DFT results

monoclinic CoMn₂F₆ (space group C2/m) | PBE+U | volume per atom: 14 Å^3/atom
orthorhombic Co₂SiP (space group Pmn2₁) | r2SCAN meta-GGA | E: 342 GPa
triclinic EuB₂OF₆ (space group P1) | r2SCAN meta-GGA (remark: the magnetic order is undecided) | largest atom-resolved magnetic moment: 6.82 μB | Js: 0.73 T | E(lowest non-FM order) − E(FM): 0.0 meV per magnetic atom
orthorhombic Fe₂Ni₂PdPt₃ (space group Pmmm) | r2SCAN meta-GGA | theoretical density: 14.20 g/cc | energy relative to the most stable decomposition products: 10 meV atom⁻¹ | atomisation energy per atom: 5.23 eV atom⁻¹ | density of states at the Fermi level: 0.57 per eV per atom
TlTaN2 (space group R-3m) | r²SCAN+rVV10 | theoretical density: 11.95 g/cc | energy relative to the most stable decomposition products: 235 meV atom⁻¹ | atomisation energy per atom: 5.68 eV atom⁻¹
orthorhombic BaAl₂ (space group Imma) | r2SCAN meta-GGA | formation energy: -0.3 eV atom⁻¹
orthorhombic Gd₂BeO₄ (space group Pnma) | r2SCAN meta-GGA | theoretical density: 6.93 g/cc | energy relative to the most stable decomposition products: 100 meV atom⁻¹ | atomisation energy per atom: 6.72 eV atom⁻¹
L12 Pt₃Pb | r2SCAN meta-GGA | volume per atom: 17 Å^3/atom [measured: volume = 16.71 Å³/atom (diffraction)]
monoclinic Y₄Mg₃Pt₂ (space group P2/m) | r2SCAN meta-GGA | formation energy: -0.7 eV atom⁻¹
rhombohedral potassium ferrite (space group R3̄m) | r2SCAN meta-GGA | formation energy: -1.6 eV atom⁻¹ [measured: KFeO2 (Pbca): formation enthalpy = -691 kJ/mol (298 K, thermochemical tables)]
trigonal Na₂GeB₆Bi (space group P3̄m1) | r²SCAN+rVV10 | total magnetic moment per atom: 0.0 Bohr magnetons per atom
orthorhombic Li₂FeGeO₄ (space group I2₁2₁2₁) | r²SCAN+U | formation energy: -2.0 eV atom⁻¹
orthorhombic Cm₃Pd₂Ga₅Al₄ (space group Immm) | r2SCAN meta-GGA (remark: the magnetic order is undecided) | largest atom-resolved magnetic moment: 7.01 μB | Js: 0.97 T | absolute spin polarisation at the Fermi level: 9 % | E(lowest non-FM order) − E(FM): 2 meV per magnetic atom
hexagonal CaZnSb (space group P6̄m2) | r2SCAN meta-GGA | theoretical density: 5.01 g/cc | atomisation energy per atom: 2.77 eV atom⁻¹ | density of states at the Fermi level: 0.095 per eV per atom
Sr2ZnBi2 (space group Pmmn) | r2SCAN meta-GGA | theoretical density: 6.45 g/cc | energy relative to the most stable decomposition products: 8 meV atom⁻¹ | atomisation energy per atom: 2.78 eV atom⁻¹ | density of states at the Fermi level: 0.024 per eV per atom
CaZnFe4O8 (space group R3m) | r2SCAN meta-GGA | formation energy: -1.8 eV atom⁻¹
tetragonal YZnSi (space group I4̄m2) | r2SCAN meta-GGA | formation energy: -0.7 eV atom⁻¹
Y4Si2Te9 (space group C2/m) | r²SCAN+rVV10 | volume per atom: 34 Å^3/atom
monoclinic Be₂As₂O₇ (space group Cm) | HSE06 hybrid DFT | calculated E_gap: 4.5 eV
rhombohedral KLuSe₂ (space group R3̄m) | DFT (PBE) | theoretical density: 5.43 g/cc | energy relative to the most stable decomposition products: -162 meV atom⁻¹ | atomisation energy per atom: 4.28 eV atom⁻¹
tetragonal BiCdO₂Cl (space group P4mm) | rev-vdW-DF2 | total magnetic moment per atom: 0.0 Bohr magnetons per atom
BaCoH7 (space group Imm2) | r2SCAN meta-GGA | formation energy: -0.3 eV atom⁻¹
Ba4Ca2Bi3 (space group I4/mmm) | r2SCAN meta-GGA | total magnetic moment per atom: 0.0 Bohr magnetons per atom
orthorhombic vanadium ferrite (space group Imma), transition: Curie | r²SCAN+U fit to orders, Monte Carlo | TC (energy-mapping method): 378 K [measured: Fe2VO4 (spinel, Fd-3m): Curie temperature = 440 K]
tetragonal Tl₂CdSiTe₄ (space group I4̄2m) | r²SCAN+rVV10 | theoretical density: 6.99 g/cc | energy relative to the most stable decomposition products: -28 meV atom⁻¹ | atomisation energy per atom: 2.96 eV atom⁻¹ [measured: density = 7.075 g/cm³ (tetragonal, X-ray density)]
monoclinic KNaPbCl₆ (space group P2₁) | r²SCAN+rVV10 (remark: the crystal is unstable) | energy required to liberate one Cl₂ molecule: 0.07 eV per molecule
KH4Cl5 (space group I41/a) | r2SCAN meta-GGA | total magnetic moment per atom: 0.0 Bohr magnetons per atom
cubic CuFe₃TiS₄ (space group P4̄3m) | r2SCAN meta-GGA | total magnetic moment per atom: 1.0 Bohr magnetons per atom
tetragonal Pt₅InSi (space group P4/mmm) | r2SCAN meta-GGA | bulk modulus: 221 GPa
half-Heusler LiInSn | r2SCAN meta-GGA | theoretical density: 5.26 g/cc | atomisation energy per atom: 2.71 eV atom⁻¹ | density of states at the Fermi level: 0.02 per eV per atom
hexagonal RbFe₃O₆ (space group P6₃/m), element: Fe | PBEsol+U+V | average U value from linear response theory: 6.66 eV | mean extended Hubbard parameter V for metal–ligand pairs (linear response): 1.16 eV | d character of the VBM (PBEsol+U+V): 16 %
GdMn3B2 (space group P6/mmm) | r2SCAN meta-GGA | elastic shear modulus: 104 GPa | E: 235 GPa